Q: What does r²SCAN+SOC give for nine-layer rhombohedral BaRuO3?
A: The calculated E_gap is 0.0 eV.

Task: estimate the HISS+SOC result for kesterite Cu2ZnSnSe4 in I-4.
Answer: calculated E_gap 1.1 eV
Measurements on Cu2ZnSnSe4 (I-4) find a band gap of 1.0 eV (kesterite, approximate value).

Q: What does PBEsol+DMFT give for trigonal ZrVSe3Te in #156?
A: The calculated E_gap is 0.0 eV.

Task: estimate the HSE06 result for InAs in P4/nmm.
Answer: calculated E_gap 0.0 eV
When InAs (F-43m) is measured, the band gap is 0.42 eV (at 2 K, by photoluminescence, on a single crystal).

Task: estimate the HSE06 result for orthorhombic Rh5Sn in #65.
Answer: calculated E_gap 0.0 eV

Q: What does HSE06 give for orthorhombic MgLaAuZn in #44?
A: The calculated E_gap is 0.0 eV.

Q: What does DD-RSH-CAM give for rhombohedral LuScB2O6 in #148 (same cell size and shape as LuAlB2O6)?
A: The calculated E_gap is 9.5 eV.

Q: What does HSE06 give for monoclinic Sr2ZnIn3 in #8 (same cell size and shape as Sr2MgIn3)?
A: The calculated E_gap is 0.0 eV.

Q: What does HSE06 give for rhombohedral In3AlP4 in #160 (same cell size and shape as In3AlAs4)?
A: The calculated E_gap is 1.2 eV.
Experimentally, In3AlP4 (alloy, P63mc) has a band gap of 2.05 eV (nanostructure, 300 K, cathodoluminescence).

Q: What does HSEsol give for orthorhombic CsPtH2 in #63?
A: The calculated E_gap is 0.0 eV.

Q: What does HSE12 give for tetragonal Pt2Ge in #139 (same cell size and shape as Pt2Si)?
A: The calculated E_gap is 0.0 eV.

Q: What does HSE06 give for trigonal SrCa2N2 in #164?
A: The calculated E_gap is 2.6 eV.

Q: What does HSE06 give for Zr2MoRh in P4/mmm?
A: The calculated E_gap is 0.0 eV.

Task: estimate the r2SCAN result for rhombohedral B2AsP in #160 ((2+2) SL).
Answer: calculated E_gap 1.2 eV

Task: estimate the HSE06 result for tetragonal Mg4ZnO5 in #87 (biaxially strained by +1% in the (100) plane).
Answer: calculated E_gap 5.1 eV

Q: What does PBEsol give for rhombohedral Ba3MoO6 in #148?
A: The calculated E_gap is 2.5 eV.

Task: estimate the HSE06 result for tetragonal CdZn2S2Se in #119 (same cell size and shape as MgZn2S2Se).
Answer: calculated E_gap 2.6 eV

Task: estimate the optB86b-vdW result for ZrS2 in P63mc (-1.5% biaxial strain in the (0001) plane).
Answer: calculated E_gap 1.0 eV
Experimentally, unstrained ZrS2 (1T octahedral layered, P-3m1) has a band gap of 1.68 eV.

Q: What does HSE06 give for rhombohedral InGa2AlSb4 in #160?
A: The calculated E_gap is 0.5 eV.

Task: estimate the CAM-B3LYP result for β-GaSe (+1.5% uniaxial deformation along [1-100]).
Answer: calculated E_gap 4.2 eV
As measured, unstrained GaSe (P63/mmc) has a band gap of 2.0 eV.

Task: estimate the rev-vdW-DF2 result for monoclinic TeS2 in #5 (biaxially strained by +2.4% in the (100) plane) (remark: doubtful: it relaxed to a cell whose proportions differ from the given one's by over 8%).
Answer: calculated E_gap 0.7 eV

Task: estimate the PBEsol result for trigonal NaLiSnF6 in #149.
Answer: calculated E_gap 5.2 eV

Q: What does PBEsol give for rhombohedral Ca2STe in #166?
A: The calculated E_gap is 1.2 eV.

Q: What does optB88-vdW give for rhombohedral ZrMo2N3 in #155?
A: The calculated E_gap is 0.0 eV.